DFT results

Q: What does LDA give for Al₂S₂Se (space group #109) (remark: doubtful: it includes the strain energy of another functional's geometry)?
A: The ΔE_f is -1.0 eV/atom.

Task: estimate the r²SCAN result for Rb3TaSe2Po2 (space group Fmm2).
Answer: mean high-frequency relative permittivity 4.262 and static refractive index n(0) averaged over directions 2.064

Q: What does PET-OMat-S (machine-learned potential) give for HgSnAs₂ (space group #122)?
A: The polycrystalline shear modulus in the Voigt-Reuss-Hill approximation is 18.90 GPa, the Young's modulus E in the Hill approximation is 49.83 GPa, the elastic modulus C11 is 60.35 GPa, the elastic modulus C12 is 37.86 GPa, the elastic modulus C13 is 38.37 GPa and the elastic modulus C33 is 61.50 GPa.

Task: estimate the HSE06 result for Sr₂CuZn (space group #160).
Answer: volume per atom 34 Å3/atom

Q: What does r²SCAN give for Mg2CuGaSe4 (space group I-42m) (+0.8% uniaxial strain along [110])?
A: The calculated direct gap E_g,dir is 1.408 eV.

Q: What does evGW0@r²SCAN give for moissanite-6H (SiC)?
A: The calculated band-gap energy is 2.9 eV.
In the lab, it shows a band gap of 3.0 eV (6H, 298 K).

Task: estimate the SevenNet-l3i5 (machine-learned potential) result for RbOsF₆ (space group #166).
Answer: volume per atom 18 Å3/atom

Q: What does r²SCAN give for Al₆PAs₂Sb₃ (space group #156) (-1.5% biaxial strain in the (0001) plane)?
A: The strain-induced change in total energy is 5.463 meV atom⁻¹ and the mean in-plane stress σ_∥ (positive = tensile) is -2.321 GPa.

Q: What does BLYP give for AlGeO₃ (space group #162)?
A: The calculated direct gap E_g,dir is 3.350 eV.

Q: What does r²SCAN give for CdSe (space group #225) (at 1 GPa)?
A: The volume per atom is 23 Å3/atom.
Measurements on CdSe (P63mc) at ambient pressure find a volume of 28.05 Å³/atom (diffraction).

Q: What does PBEsol give for PbCO₂Cl (space group #12) (-1% biaxial strain in the (010) plane)?
A: The strain-induced change in total energy is 0.947 meV atom⁻¹ and the mean in-plane stress σ_∥ (positive = tensile) is -0.970 GPa.

Task: estimate the HISS result for MnMg3Se4 (space group P-42m).
Answer: largest atomic spin magnetic moment 4.607 μ_B

Task: estimate the HSE06 result for VMoP₂ (space group #164).
Answer: ΔE_f -0.8 eV/atom

Task: estimate the GFN1-xTB (tight binding) result for AlGa3P3Sb (space group P3m1).
Answer: elastic modulus C44 24.15 GPa, ν_H 0.299, empirically predicted hardness H_V 4.595 GPa, longitudinal sound speed in the polycrystalline material 5.168 km/s, shear sound speed (polycrystalline) 2.769 km/s and Θ_D (elastic) 321.1 K

Q: What does PBEsol give for ScRhIn5 (space group P4/mmm) (remark: without LO-TO splitting)?
A: The highest Γ-point phonon frequency is 207 1/cm.

Q: What does PBEsol give for As2TlO4F (space group C2/m)?
A: The electron band mass is 0.71 m_0.

Task: estimate the EAM (force field) result for AgCu (space group #166).
Answer: wavenumber of the lowest-lying optical phonon at the Brillouin zone centre (negative if imaginary) 90.24 1/cm

Q: What does HSE06+BSE give for SiGeO₄ (space group #1)?
A: The binding energy of the lowest zero-momentum exciton is 1.306 eV, the E_opt (first bright exciton) is 5.332 eV and the index of refraction at 589 nm (excitons included) is 1.678.

Q: What does HSE06 give for Y2CrN (space group R-3m) (+3% biaxial strain in the (0001) plane)?
A: The net magnetic moment μ is 0.8 μB per atom.

Q: What does r²SCAN+SOC give for SrMgIrGa (space group #160) (remark: doubtful)?
A: The mean Fermi speed is 4.497 10⁵ m/s.

Task: estimate the PBEsol result for CdZn₇Se₂Te₆ (space group #25) (-0.8% biaxial strain in the (010) plane).
Answer: wavenumber of the lowest-lying optical phonon at the Brillouin zone centre (negative if imaginary) 30.01 1/cm

Task: estimate the PET-MAD-S 1.6 (machine-learned potential) result for ScAgGa (space group #187) (+1.5% uniaxial strain along [1-100], other dimensions held) (remark: without LO-TO splitting).
Answer: highest Γ-point phonon frequency 200 1/cm

Q: What does r²SCAN+rVV10 give for MnS2 (space group R-3m) (remark: without LO-TO splitting)?
A: The highest Γ-point phonon frequency is 386 1/cm.
When MnS2 (pyrite, Pa-3) is measured, the highest zone-centre phonon is 480 cm⁻¹ (powder, Raman scattering in diamond anvil cell).

Q: What does PBEsol give for Hf₄Al₂SiGe₃ (space group #8)?
A: The ΔE_f is -0.6 eV/atom.

Q: What does LDA give for CaTa₂O₆ (space group #162) (remark: without LO-TO splitting)?
A: The highest Γ-point phonon frequency is 761 1/cm.

Task: estimate the HSE06 result for HgIn₂Te₄ (space group #111).
Answer: volume per atom 36 Å3/atom
When HgIn2Te4 (I-4) is measured, the volume is 33.81 Å³/atom (diffraction).

Q: What does BEEF-vdW give for Be₃ZnS₃Se (space group #160)?
A: The wavenumber of the lowest-lying optical phonon at the Brillouin zone centre (negative if imaginary) is 52.52 1/cm.

Task: estimate the LDA result for Ti3InSi2 (space group P4/mmm).
Answer: density of electronic states g(E) within roughly 0.2 eV on either side of the Fermi level 0.630 states/eV per atom

Q: What does rVV10 give for Sc₃BiSeTe₅ (space group #8)?
A: The calculated band-gap energy is 0.7 eV.

Task: estimate the PBEsol result for MnRh₂Al₃ (space group #123) (+3% biaxial strain in the (110) plane, other dimensions held).
Answer: wavenumber of the lowest-lying optical phonon at the Brillouin zone centre (negative if imaginary) 103.0 1/cm

Q: What does r²SCAN+D4 give for Mg₄ZnS₂TeSe₂ (space group #8) (remark: doubtful: it includes the strain energy of another functional's geometry)?
A: The formation energy referenced to the Imm2 phases of Mg₄ZnS₂Se₃ and Mg₄ZnS₂Te₃ is 14.08 meV atom⁻¹.

Task: estimate the LDA result for TaIrSi (space group #216).
Answer: ν_H 0.331, longitudinal sound speed in the polycrystalline material 5.218 km/s, shear sound speed (polycrystalline) 2.625 km/s and Θ_D (elastic) 341.4 K